Calculated properties

PBEsol run on Ir2SbAsSe2 in P21, -1.5% uniaxial strain along [001] finished: cell volume per atom = 18.4 A^3/atom
HSE06 run on PbGe2Si5 in I-42m finished: cell volume per atom = 22.7 A^3/atom
r2SCAN run on CdIn4Sb4S in R3m finished: cell volume per atom = 33.4 A^3/atom
HISS run on chalcopyrite MgSiN2 in I-42d finished: cell volume per atom = 10.4 A^3/atom
WC run on BaSrZn2SiGe in P3m1 finished: cell volume per atom = 24.7 A^3/atom
PET-MAD-S 1.6 (machine-learned potential) run on Cd2MgS3 in P63mc finished: cell volume per atom = 24.5 A^3/atom
HSE06+D3 run on SbSeBr in P3m1 finished: cell volume per atom = 30.3 A^3/atom
PBEsol+U run on ordered Mg0.2Zn0.8Te in I-4m2 finished: cell volume per atom = 28.5 A^3/atom
PBEsol run on CdCuO2 in I-42d finished: cell volume per atom = 13.4 A^3/atom
PET-OMAD-S (machine-learned potential) run on ordered Ba0.25Sr0.75O in P63/mmc finished: cell volume per atom = 17.5 A^3/atom
r2SCAN run on cotunnite-type PbBr2 in Pnma, at 2 GPa finished: cell volume per atom = 29.2 A^3/atom [observed: PbBr2 (Pnma) at ambient pressure: volume 30.32 Å³/atom (diffraction)]
r2SCAN run on Au2SbTe in Cm finished: cell volume per atom = 23.9 A^3/atom